Formula, Space group, Case, Method, Remark, V/N [Å³ per atom], measured
yavapaiite-type BaGeP2O8, -, -, PBEsol, -, 13.0, "volume = 12.95 Å³/atom (293 K, diffraction)"
Ni5AuSn6, R-3, -0.75% biaxial strain in the (0001) plane, PBEsol, -, 17.5, -
orthorhombic Cs2PtCl2Br2, Pmm2, (001) in-plane biaxial strain of -3%, PET-OMAD-S (machine-learned potential), -, 36.6, -
orthorhombic YAgTeSe, Cmm2, -, PET-MAD-S 1.6 (machine-learned potential), -, 27.0, -
hexagonal SrZnSi, P63/mmc, -, MACE-MPA-0 (machine-learned potential), -, 24.3, -
LiZrRhSn, F-43m, -, PBEsol, -, 16.4, -
monoclinic ordered BiSeI0.75Br0.25, Cm, -, r2SCAN+D3(BJ), -, 35.2, -
rhombohedral CdPbF6, R-3, (0001) in-plane biaxial strain of -1.5%, LDA, -, 13.8, -
Sr4AsBiO, I4mm, -, r2SCAN, -, 29.9, -
tetragonal InSn, P4/mmm, external pressure of 4 GPa, PBEsol+D3(BJ)-ATM, -, 23.5, -
tetragonal Hf2LiIn, P4/mmm, -, HISS, -, 19.7, -
rhombohedral Co2Ag3, R-3m, -, EAM (force field), -, 14.8, -
orthorhombic HfTiZr2N, Pmmm, -, PBEsol, -, 16.9, -
trigonal bismuth oxyfluoride, P3m1, -, r2SCAN+D3(BJ), -, 16.6, BiOF (P4/nmm): volume = 14.66 Å³/atom (diffraction)
SrMgAl2, R3m, -, SevenNet-l3i5 (machine-learned potential), -, 26.9, -
Hf3C2P, P-3m1, -, SevenNet-0 (machine-learned potential), -, 14.3, -
rhombohedral SrSiF, R-3m, -, r2SCAN, -, 20.1, -
cubic lithium oxide, Fm-3m, -, PBEsol, -, 8.0, volume = 8.26 Å³/atom (diffraction)
rhombohedral BiP3, R3, -, r2SCAN, -, 24.4, -
monoclinic ordered In0.25Ga0.25Al0.5N, C2/m, -, PBEsol, -, 9.7, -
monoclinic ordered Al2Se1.5S1.5, Cm, +0.5% [001] uniaxial strain, r2SCAN+D3(BJ), -, 21.2, -
orthorhombic Ag2AsS3, Imm2, (100) in-plane biaxial strain of -3%, TM, doubtful: it relaxed to a cell whose proportions differ from the given one's by over 8%, 20.8, -
monoclinic ordered Sr0.5Ca0.5GeSe2, P2/m, (001) in-plane biaxial strain of -1.2%, PET-OMat-S (machine-learned potential), -, 25.8, -
rhombohedral Ba2NI, R-3m, -, PET-OMAD-S (machine-learned potential), -, 30.7, -
tetragonal ordered Ga0.4Al0.6P, I-4m2, -, PBEsol+D3(BJ), -, 20.2, -
orthorhombic ordered CsFe2Se1.5S0.5, Amm2, -, GAM, -, 21.9, -
rock-salt GaN, Fm-3m, -2% biaxial strain in the (111) plane, HSE06, -, 9.0, unstrained GaN (P63mc): volume = 11.52 Å³/atom (diffraction)
Mg3CdO4, Cmmm, at 15 GPa, PET-OMat-S (machine-learned potential), -, 9.8, -
monoclinic As4Te5, P21/m, -, rVV10, -, 33.6, -
TaAl, P63/mmc, -, PBEsol, -, 16.9, -
beta-TiCu3, -, -, PBEsol, -, 12.4, -
tetragonal ZnGa2SiN4, I-42m, -, PET-MAD-S 1.6+D3(BJ) (machine-learned potential), -, 10.7, -